Computed values

crystal & space group & system & theory & calculated electronic band gap [eV] & observed \\
\hline
BaSrAg4Ge2Si2 & Amm2 & (001) plane strained biaxially by +1.5% & DFT-r2SCAN & 0.00 & - \\
Mg2Er & Fd-3m & - & HSE12s & 0.00 & - \\
Ge4SSeTe2 & R3m & (0001) plane strained biaxially by -0.5% & DFT-r2SCAN & 0.35 & - \\
CoNiCuSn2 & P3m1 & (11-20) plane strained biaxially by -2% & HISS & 0.00 & - \\
Sc3TiAu4 & P4/mmm & keeping the Sc3TiIr4 lattice & DFT-HSE06 & 0.00 & - \\
Co2PdPt5 & I4/mmm & -1.2% uniaxial strain along [001] & DFT-PBEsol & 0.00 & - \\
Ba2HfTiRh2P4 & C222 & - & HISS+SOC & 0.00 & - \\
BaMoSe4 & I41/a & - & DFT-PBEsol & 0.46 & - \\
Ca2AgSi & Fm-3m & - & LDA+SOC & 0.00 & - \\
YInO3 & Pnma & -1.5% biaxial strain in the (001) plane & DFT-HSE06 & 4.42 & unstrained YInO3 (P63cm): band gap 3.8 eV (powder, diffuse reflectance edge) \\
lanthanum yttrium oxide & P3m1 & (0001) plane strained biaxially by -1.5% & DFT-HSE06 & 5.58 & - \\
InAl4Sb5 & I-4m2 & (001) plane strained biaxially by -0.8% & DFT-r2SCAN & 1.35 & - \\
ZrTe2 & R-3m & -0.5% biaxial strain in the (0001) plane & HSE06+D3(BJ) & 0.00 & - \\
potassium hexafluoroplatinate(IV) & Fm-3m & - & HSE12s & 5.55 & - \\
LaLuCu2O2Se2 & P4mm & - & DFT-PBEsol & 1.06 & - \\
CsK3Au2Bi2 & Pm & - & HSEsol & 1.16 & - \\
TiSi3C4 & Pmm2 & - & DFT-HSE06 & 2.13 & - \\
Rb3AuBr2 & I4/mmm & keeping the Rb3AuI2 lattice & DFT-HSE06 & 3.49 & - \\
Zr3Sn & Pmmn & - & DFT-HSE06 & 0.00 & Zr3Sn (A15, Pm-3n): band gap 0 eV (a metal, no gap) \\
Cu2HgSiSeS2Te & Cm & - & GLLB-SC & 1.02 & - \\
HgZn2SeTe2 & Imm2 & uniaxial [010] strain of +0.5% & DFT-HSE06 & 1.05 & - \\
barium zincate & P3121 & - & DFT-r2SCAN & 2.85 & - \\
Ta2Au & Fmmm & - & DFT-HSE06 & 0.00 & - \\
CaPb2TeO6 & C2/m & - & DFT-HSE06 & 3.63 & - \\